DFT results

Task: estimate the r²SCAN result for L21 TiCo2Ga (+3% biaxial strain in the (001) plane).
Answer: average volume per atom 12.5 Å³ per atom
When unstrained TiCo2Ga (Fm-3m) is measured, the volume is 12.47 Å³/atom (diffraction).

Q: What does PET-OMat-S (machine-learned potential) give for SrPb3Te4 (Cmmm)?
A: The average volume per atom is 36.2 Å³ per atom.